Simulation summary

We ran DFT (LDA) on LiSi in P3m1 and found that its formation enthalpy is -0.1 eV per atom. Experiment gives LiSi (I41/a) a formation enthalpy of -37 kJ/mol (at 298 K, from hydrogen sorption equilibria).
We ran SG4 on SrLa2Au in P4mm, #99 and found that its lowest Γ-point phonon frequency excluding acoustic modes (imaginary reported as negative) is 53.08 cm-1.
We ran DFT (r2SCAN) on CaGeP2 in I-42d, #122 and found that its formation enthalpy is -0.6 eV per atom.
We ran DFT (PBEsol) on RbAu3Te2 in P-3m1 and found that its C13 is 13.51 GPa, its C33 is 11.76 GPa, its C44 is 15.28 GPa, its Poisson's ratio (Voigt–Reuss–Hill average) is 0.294, its aggregate compressional wave velocity VP is 1.662 km/s and its aggregate shear-wave velocity VS is 0.897 km/s.
When ordered In0.8Ga0.2As in Imm2, #44 is calculated with DFT (r2SCAN), the formation enthalpy is -0.4 eV per atom.
When AlAu2Cu9 in P-3m1, #164 is calculated with optB88-vdW (remark: doubtful: it includes the strain energy of another functional's geometry), the formation enthalpy is -0.1 eV per atom.
When Ba2YO4 in I4/mmm is calculated with DFT (PBEsol) (remark: without LO-TO splitting), the ω_max(Γ) is 536 cm-1.
When Rb2NaP in P6_3/mmc, #194 ((0001) in-plane biaxial strain of +1.5%) is calculated with DFT (r2SCAN) (remark: without LO-TO splitting), the ω_max(Γ) is 178 cm-1.
We ran vdW-DF-cx on YGe2TaO8 in I-4m2, #119 and found that its calculated band gap Eg is 3.4 eV.
When Mn2AuGe in P4/mmm, #123 is calculated with PET-OMat-S (machine-learned potential) (remark: without LO-TO splitting), the ω_max(Γ) is 220 cm-1.
We ran DFT (PBEsol) on ordered Al0.25In0.75P0.75Sb0.25 in Pm, #6 and found that its formation enthalpy is -0.2 eV per atom.
When Zr2PtAl3 in P3m1, #156 is calculated with r²SCAN+SOC, the formation enthalpy is -0.3 eV per atom.